crystal, space group, method, volume [Å³/atom], lab value
K₃AuO, No. 221, r2SCAN+rVV10, 27.8, volume = 28.78 Å³/atom (diffraction)
Sc₂Mg₂Ag₂AuIn, No. 115, DFT-r2SCAN, 19.4, -
Co2RhTe6, C2/m, DFT-r2SCAN, 22.8, -
Ca₂AcSnN, No. 123, r2SCAN+rVV10, 25.7, -